Simulation summary

ScBiMn2O6 (scandium bismuth manganese oxide) (R3), uniaxial strain ε = +2.4% along [0001] by LDA => net moment 0.80 μB per atom
FeNiN (iron nickel nitride) (P4/mmm), ε_biax = +0.5% in the (001) plane by r2SCAN => net moment 0.96 μB per atom
Eu6Al22Sn (Fm-3m) by PBE+U => net moment 1.51 μB per atom
Ba2CoWO6 (barium cobalt tungsten oxide) (Fm-3m), ε_biax = +0.75% in the (001) plane by PBE => net moment 0.30 μB per atom [experiment: unstrained Ba2CoWO6 (Fm-3m): saturation moment per atom = 0.21 μB (in a saturating field, 1.6 K, pulsed-field magnetization)]
CrHfF7 (chromium hafnium fluoride) (P2_1) by r2SCAN => net moment 0.33 μB per atom
Mg3Cr2O7 (magnesium chromium oxide) (Cmcm) by r2SCAN => net moment 0.33 μB per atom
ZnNi2O4 spinel, ferromagnetically ordered by LDA => net moment 0.26 μB per atom
LiCdCoF6 (lithium cadmium cobalt fluoride) (C2/c) by PBE+U => net moment 0.44 μB per atom
Fe-Pt-Co compound Fe6PtCo (P4/mmm), ε_biax = +3% in the (110) plane by PBE => net moment 2.32 μB per atom
Co-Pd-Ag-Cd compound CoPd3AgCd3 (P4mm) by PBE => net moment 0.22 μB per atom
Fe-Co-Mn compound FeCoMn2 (F-43m) by PBE => net moment 1.71 μB per atom
TaCrC2 (tantalum chromium carbide) (R-3m) by SCAN => net moment 0.56 μB per atom
FeMoAs2 (iron molybdenum arsenide) (Pmn2_1), ε_biax = -3% in the (100) plane by PBE => net moment 0.50 μB per atom
Fe-Co-Ni compound Fe2CoNi (Pmm2) by PBEsol => net moment 1.73 μB per atom
Fe-Co-Pt compound FeCoPt2 (Cmmm), strained +4.5% in shear between [001] and [010] by r2SCAN => net moment 1.51 μB per atom
MnPtNi2 (Pmm2) by PBE => net moment 1.26 μB per atom
FeSO3F (P2_1/c) by r2SCAN => net moment 0.00 μB per atom
Co6B2Pb5 (P-62m) by PBE => net moment 0.00 μB per atom
L21 MnPd2Sb by PBE => net moment 1.08 μB per atom [experiment: saturation moment per atom = 1.1 μB (L2_1 Heusler)]
VO2 (vanadium dioxide) (Pmc2_1) by PBE (remark: not the ground state) => net moment 0.00 μB per atom
Cs2Fe4GeO9 (C2) by r2SCAN => net moment 0.00 μB per atom
Na2CrO2 (Immm) by TPSS => net moment 0.68 μB per atom
Mn-Co-Pt compound Mn3Co3Pt2 (P4mm), ε_biax = -1% in the (001) plane by LDA (remark: not the ground state) => net moment 1.97 μB per atom
Fe2PtNi (P2/m) by PBE => net moment 1.59 μB per atom
NiSb2F12 (nickel(II) hexafluoroantimonate) (P-1) by HSE06 => net moment 0.13 μB per atom
Pt-Co compound PtCo (C2/m) by PBEsol => net moment 1.14 μB per atom [experiment: PtCo (tetragonal, P4/mmm): saturation moment per atom = 1.18 μB]
Mn-Pt-Ag-Ga compound MnPtAgGa (F-43m) by LDA => net moment 0.91 μB per atom
Cr3Fe3Ni2C2 (chromium iron nickel carbide) (P-4m2), uniaxial strain ε = +1.6% along [110] by LDA => net moment 0.51 μB per atom
BaMn2Sb2 (barium manganese antimonide) (I4/mmm) by PBEsol (remark: not the ground state) => net moment 1.41 μB per atom
WVO4 (tungsten vanadium oxide) (P2_1/c), ferromagnetically ordered by vdW-DF-cx => net moment 0.15 μB per atom
GdAlO3 (gadolinium aluminate) (R-3c), uniaxial strain ε = +3% along [1-100] by HSE06 => net moment 1.40 μB per atom
K4Ni2VO6 (potassium nickel vanadium oxide) (C2/m) by PBE+U => net moment 0.08 μB per atom